[DFT (PBEsol)] Ti2CrWC4 (space group R-3m): density = 8.292 g/cc, nearest-neighbor distance averaged over all atoms = 2.107 angstrom, unit-cell edge length a = 2.994 angstrom, lattice parameter c = 29.38 angstrom, mean bond length at the Cr site for 6-fold coordination = 2.057 angstrom, mean bond length at the W site for 6-fold coordination = 2.152 angstrom
[DFT (PBEsol)] Pd4TeS7 (space group R3): DOS near EF (about ±0.4 eV) = 0.547 states/eV per atom
[DFT (PBEsol)] ZrO2 (space group No. 137), (100)-oriented surface, film thickness 5.3 Å (remark: doubtful: it includes the strain energy of another functional's geometry): E_surf = 1.80 J m⁻² [experimental value: ZrO2 (tetragonal, P42/nmc): mean surface energy 0.9 J/m² (nanostructure, surface enthalpy, nanocrystalline samples, area from XRD crystallite size, oxide melt solution calorimetry)]
[r2SCAN meta-GGA] HfTiSi4 (space group Amm2), (010) surface, 3.6 Å film (remark: doubtful: it includes the strain energy of another functional's geometry): E_surf = 2.13 J m⁻²
[DFT-LDA] fluorite-type NiSi2: unit-cell edge length a = 5.358 angstrom [experimental value: a = 5.41 Å (C1 (CaF2 type))]
[r2SCAN meta-GGA] In3ScC3 (space group No. 187), (11-20)-oriented surface, film thickness 7.6 Å: DOS near EF (about ±0.2 eV) = 0.336 states/eV per atom
[DFT (PBEsol)] FeCo (space group No. 74), (010)-oriented surface, film thickness 7.9 Å: nearest-neighbor distance averaged over all atoms = 2.377 angstrom, film thickness t from the outermost nuclear positions = 5.970 angstrom, smallest interatomic separation = 2.351 angstrom
[DFT (PBE)] scheelite-type CaMoO4 (space group I41/a), (001) surface, 5.8 Å film: nearest-neighbor distance averaged over all atoms = 1.873 angstrom, film thickness t from the outermost nuclear positions = 4.764 angstrom, smallest interatomic separation = 1.756 angstrom
[DFT (PBE)] NiPd, (100) film, t_film ≈ 13 Å, surface ∥ parent {111}_cubic, outermost Pd → Au: WF = 5.20 eV
[r2SCAN meta-GGA] TiTaB4 (space group No. 191), neutral V(Ta), relative to the pure elements, supercell of 24 atoms (remark: doubtful: it includes the strain energy of another functional's geometry): defect formation energy = 2.26 eV
[PBE+D3] ordered Mg0.25Cd0.75Te (space group No. 156), neutral V(Te) (site 1 of 4), relative to the pure elements, supercell of 32 atoms (remark: doubtful: it includes the strain energy of another functional's geometry): defect formation energy = 2.81 eV
[SevenNet-l3i5 (machine-learned potential)] ordered ScAl0.5Ga0.5O3 (space group No. 146): mean atomic volume = 10.7 Å^3/atom
[PET-MAD-S 1.6 (machine-learned potential)] Mg3S2Te (space group No. 157): enthalpy of formation = -1.44 eV/atom
[DFT (PBEsol)] ReNaO4 (space group No. 88): density = 5.425 g/cc, nearest-neighbor distance averaged over all atoms = 1.875 angstrom, unit-cell edge length a = 5.382 angstrom, mean bond length at the Na site for 8-fold coordination = 2.562 angstrom [experimental value: density 5.39 g/cm³, a = 5.372, c = 11.741 Å (295 K, neutron powder diffraction)]
[DFT (PBEsol)] Co2Pd (space group Immm), neutral Co-on-Pd antisite, 27-atom cell: mean outward NN displacement Δr around the defect = -0.059 angstrom, maximum host-atom displacement = 0.091 angstrom
[PBE+D3(BJ)] ordered TaSe1.5Te0.5 (space group No. 156): unit-cell edge length a = 3.486 angstrom, lattice parameter c = 25.05 angstrom